crystal  space group  case  functional  V/N [Å³ per atom]  experimental value
hcp silver  -  starting from hexagonal close packing  r²SCAN  17.3  volume 17.81 Å³/atom (diffraction)
half-Heusler ScNiSb  F-43m  -  LDA  17.7  -
NiSi3P4  I-42m  -  PBEsol  17.3  volume 17.22 Å³/atom (diffraction)
Rh3YC  Pm-3m  -  MS2  14.2  -
InN (indium nitride)  Cmc2_1  -  PBEsol  15.5  InN (P63mc): volume 15.39 Å³/atom (diffraction)
rock-salt titanium carbide  -  -  PBEsol  9.9  volume 10.13 Å³/atom (diffraction)
wurtzite gallium phosphide  -  -  PBEsol  20.1  GaP (F-43m): volume 20.24 Å³/atom (diffraction)
argutite (germanium dioxide)  -  -  r²SCAN  9.3  volume 9.26 Å³/atom (diffraction)
beta-brass (ZnCu)  Pm-3m  -  MACE-MPA-0 (machine-learned potential)  13.0  volume 12.77 Å³/atom (diffraction)
ZnO (zinc oxide)  -  at p = 5 GPa  PET-MAD-S 1.6+D3(BJ) (machine-learned potential)  11.3  ZnO (P63mc) at ambient pressure: volume 11.90 Å³/atom (293 K, diffraction)
BaAu2  P6/mmm  -0.5% biaxial strain in the (10-10) plane  PBEsol  27.1  unstrained BaAu2 (P6/mmm): volume 27.44 Å³/atom (diffraction)
NiHf2  I4/mcm  -  PBE  17.9  volume 17.95 Å³/atom (diffraction)
NiLuC2  Amm2  -  PET-OMat-S (machine-learned potential)  11.5  -
AlGaN2  P4/mmm  uniaxially strained by +1.5% along [110]  PBEsol  8.9  -
MgInAlO4  R3m  -  PBE+D4+U  11.3  -
Ge3Si5  P-4m2  -  PBEsol  20.9  -
Li2O  Fm-3m  -  PET-OMat-S (machine-learned potential)  8.3  volume 8.19 Å³/atom (diffraction)
W7Ti  Im-3m  -  PBE  16.1  -
MoP  P-6m2  at 4 GPa  LDA  13.7  MoP (P-6m2) at ambient pressure: volume 14.35 Å³/atom (diffraction)
B1 niobium carbide  -  -  PBE  11.3  volume 11.16 Å³/atom (diffraction)
AlInP2  P3m1  -1.6% equibiaxial strain in (0001)  PBEsol  22.3  -
Cd2STe  R3m  -  Stillinger-Weber (force field)  29.1  -
CaCu5-type Cu5La  -  -  PBEsol  15.2  -
B2 CoAl  Pm-3m  -  PBEsol  11.2  -